First-principles data

[PBE] zinc-blende ZnS (space group F-43m): computed minimum direct band gap = 2.015 eV [measured: band gap 3.68 eV (zincblende, 300 K)]
[HSE06@PBE] ZrSnSe₄ (space group I4̄, No. 82): computed minimum direct band gap = 1.973 eV
[HSE06@PBE] Ga₂AlN₃ (space group R3, No. 146), -1.2% biaxial strain in the (0001) plane: computed minimum direct band gap = 3.768 eV [measured: Ga2AlN3 (alloy, P63mc): band gap 4.09 eV (film, photoluminescence peak)]
[HSE06@PBE] CdZn5S5Se (space group P3m1), +1.6% biaxial strain in the (10-10) plane: computed minimum direct band gap = 1.985 eV
[HSE06] ScInGa2N4 (space group Pm): computed minimum direct band gap = 2.513 eV
[GW (G₀W₀@LDA)] ordered Sn₀.₅Si₀.₅O₂ (space group Cmmm, No. 65), +3% biaxial strain in the (001) plane: computed minimum direct band gap = 3.726 eV
[HSE06@PBE] Ga₂Al₃Sb₂As₃ (space group Cm, No. 8): computed minimum direct band gap = 1.078 eV
[HSE06@PBE] silver bismuth selenide (AgBiSe₂) (space group P3m1, No. 156): computed minimum direct band gap = 1.841 eV
[GW (G₀W₀@LDA)] HgPbSSe (space group P3m1): computed minimum direct band gap = 0.619 eV
[AM05] Pb₂SbVO₆ (space group Amm2, No. 38), +2.25% biaxial strain in the (100) plane, other dimensions held: computed minimum direct band gap = 1.761 eV
[PBEsol] ordered Ga₀.₅Al₀.₅N (space group P3m1, No. 156): computed minimum direct band gap = 2.755 eV
[PW91] TiSSe, two-dimensional (2D) nanosheet, on the lattice of SnSSe: computed minimum direct band gap = 0.643 eV